Calculated properties

1. VTaC2 (P4/mmm): PET-OMat-S (machine-learned potential) lowest q = 0 optical phonon frequency ν_opt (minus sign if imaginary) 200.0 1/cm
2. ScBi3Sb4Se4Te8, freestanding sheet: HSE06 (remark: doubtful) EA 4.4 eV
3. NiAl (R-3m), (11-20) surface, 4.1 Å film: LDA WF 4.4 eV; vs experiment: NiAl (Pm-3m): work function = 4.8 eV (single crystal, (110) face)
4. ordered TiSi0.75Ge0.25 (P2/m), neutral Ge antisite on the Si site (Ge_Si) (site 3 of 3), 32-atom cell, chemical potentials of the pure elements: MACE-MPA-0 (machine-learned potential) (remark: doubtful) E_f 0.2 eV
5. Li2Pt (P6/mmm): PET-MAD-S 1.6 (machine-learned potential) heat of formation -0.6 eV/atom
6. RuNiSi4 (C2/m): PET-OMat-S (machine-learned potential) lowest q = 0 optical phonon frequency ν_opt (minus sign if imaginary) 98.92 1/cm
7. GaSc5N6 (Pm), neutral Ga interstitial, 24-atom cell: SCAN theoretical widest DOS gap near the Fermi level E_F 0.555 eV, theoretical gap between the highest occupied and lowest unoccupied levels 0.000 eV
8. TiSn2S3Se3 (R3): SevenNet-0+D3(BJ) (machine-learned potential) volume 22 Å³ per atom
9. CrPS4 (C2/m), freestanding sheet, 1-layer: r²SCAN EA 4.8 eV
10. ordered Sb2Se0.5Te2.5 (C2/m), freestanding sheet, 2 layers thick: r²SCAN theoretical minimum direct band gap 0.546 eV
11. MgZn3O4 (Cm), (010) surface, 6.5 Å film: PBE0@PBE (remark: doubtful: differences from other cells or methods may come from unequal k-meshes, smearings or other settings) theoretical minimum direct band gap 4.340 eV; vs experiment: MgZn3O4 (alloy, P63mc): band gap = 3.83 eV (film, optical absorption)
12. α-quartz SiO2 (0001) surface (P3221), 7.4 Å slab: HSE06@PBE EA 4.4 eV; vs experiment: SiO2 (amorphous): electron affinity = 0.9 eV (300 K, approximate)
13. HfSiC2 (11-20) surface (R3m), 9.8 Å slab: PBEsol average nearest-neighbor distance 1.931 Å, vertical distance between the film's topmost and bottommost nuclei 8.586 Å, shortest nearest-neighbor distance 1.816 Å
14. Sb2S3, freestanding sheet: PBE VBM depth below vacuum 5.5 eV
15. Co3Al2GeO8 (Imm2): PBE largest local magnetic moment (spin contribution) 2.481 μB
16. CoCu2, thin (001)-oriented layer, approximately 11 Å thick: r²SCAN WF 4.4 eV